zirconium germanate [P21/c, No. 14] was studied in MACE-MPA-0+D3(BJ) (machine-learned potential), where its average volume per atom equals 11.2 Å^3/atom. As measured, ZrGeO4 (I41/a) has a volume of 10.41 Å³/atom (diffraction).
Within PBEsol, strontium titanium niobium oxide (Sr2TiNbO6) [P4/mmm, No. 123] (shear strain of +2.25% between the [110] and [001] directions) is found to have a mean NN distance of 2.133 Å, a smallest first-neighbour distance of strontium of 2.770 Å and a first-shell Sr bond distance (max.) of 2.833 Å.